Q: What does r2SCAN meta-GGA give for a Si atom occupying an As lattice site (Si_As) in trigonal CaAs₂O₆ [P3̄1m, no. 162] (1 in 6)?
A: The cell spin magnetic moment is 0.999 μB and the maximum atom-resolved spin moment is 0.118 μB.

Task: estimate the HSE06 hybrid DFT result for neutral Se on the W site (Se_W) (site 1 of 4) in trigonal ordered WS₀.₇₅Se₁.₂₅ [P3m1, no. 156] (36-atom cell).
Answer: calculated highest occupied to lowest unoccupied eigenvalue gap 0.000 eV, cell spin magnetic moment 0.000 μB and maximum atom-resolved spin moment 0.000 μB

Q: What does DFT (PBEsol) give for a Ta atom occupying a Zr lattice site (Ta_Zr) in rhombohedral Zr₂CN [R3̄m, no. 166] (1 in 14)?
A: The cell length a is 3.251 Å, the lattice parameter c is 15.95 Å, the average distance from the dopant site to its 6 nearest neighbors is 2.248 Å and the relative variation of the volume per atom is -1.072 %.

Task: estimate the DFT (PBEsol) result for the rhombohedral KYS₂ (112̄0) surface [R3̄m, no. 166] (4.1 Å film).
Answer: ionization potential (IP) 5.4 eV

Q: What does PET-OMat-S (machine-learned potential) give for the (111) surface of L12 LaPd3 [Pm-3m] (4.8 Å film)?
A: The surface energy per unit area is 0.9 J/m2.

Q: What does DFT-LDA give for the orthorhombic Fe₂CoNi (110) surface [Pmmm, no. 47] (5.9 Å film)?
A: The average nearest-neighbor distance ⟨d_NN⟩ is 2.400 Å, the slab thickness between the outermost nuclei is 3.992 Å and the shortest interatomic distance d_min is 2.390 Å.

Task: estimate the DFT-LDA result for the monoclinic HfO₂ (010) surface [P2₁/c, no. 14] (10.3 Å film).
Answer: calculated direct band gap 2.198 eV
When bulk HfO2 (monoclinic, P21/c) is measured, the smallest direct gap is 5.61 eV (powder, 300 K, diffuse reflectance).

Q: What does DFT (PBEsol) give for a neutral Sb vacancy in TiSb2 [I4/mcm] (24-atom cell, Ti-rich)?
A: The energy of formation is 1.8 eV.